Al4 Ge1 O8 in C2/m by HSE06 -> calculated bandgap 6.0 eV
Ba2 O8 P2 Zn1 in C2/m by HSE06 -> calculated bandgap 5.4 eV
Mg1 Se3 Zn2 in Cc by G0W0 with spin-orbit coupling -> calculated bandgap 3.2 eV
Al48 C1 Co4 Y16 in Imm2, no spin by r2SCAN -> calculated bandgap 0.0 eV
Sc2TiO5 in Cmc21 by HSE06 -> calculated bandgap 5.0 eV
cubic SrTiO3 in Pm-3m by DD-RSH-CAM with spin-orbit coupling -> calculated bandgap 4.3 eV; vs experiment: band gap 3.2 eV (powder, photoelectrochemical photocurrent spectrum)
Cu2 Se2 Sn1 Te2 Zn1 in P1 by HSE06 -> calculated bandgap 0.7 eV
Co1 Te1 Y4 in P21/m by r²SCAN+rVV10 -> calculated bandgap 0.0 eV